Calculated properties

| formula | space group | case | measured | theory | remark | result |
|---|---|---|---|---|---|---|
| Hg$_{2}$STe | P$\bar{4}$m2 | +3% biaxial strain in the (001) plane, other dimensions held | - | SOGGA11-X | - | calculated band-gap energy 1.27 eV |
| TlRb$_{4}$Br$_{5}$ | I4 | - | - | HSE | - | calculated band-gap energy 4.70 eV |
| Cu2Sb-type MnAlGe | P4/nmm | +2% uniaxial strain along [001] | - | HSE | doubtful | lowest Γ-point phonon frequency excluding acoustic modes (imaginary reported as negative) 110.4 cm-1 |
| SnPo | F$\bar{4}$3m | - | - | r²SCAN | - | D$_{calc}$ 5.623 g/cm3; average nearest-neighbour interatomic distance 3.156 Å; a 7.288 Å; mean distance d$_{avg}$ of the 4 nearest atoms from the Sn site 3.156 Å |
| alpha-vanadium(V) oxide | - | +0.75% shear strain between [010] and [100] | unstrained V2O5 (Pmmn): smallest direct gap 2.3 eV (powder, diffuse reflectance) | HSE | - | calculated E$_{g}$^dir 3.741 eV |
| CaCs$_{2}$H$_{4}$ | I4/mmm | - | - | r²SCAN | without LO-TO splitting | top zone-centre optical mode 1038 cm-1 |
| AlTaHf$_{2}$C$_{4}$ | Pmmm | - | - | r²SCAN | - | ΔH$_{f}$ -0.67 eV atom⁻¹ |
| Ga$_{3}$AlS$_{4}$Te$_{2}$ | Cm | - | - | r²SCAN | - | static ε$_{r}$ 8.2 |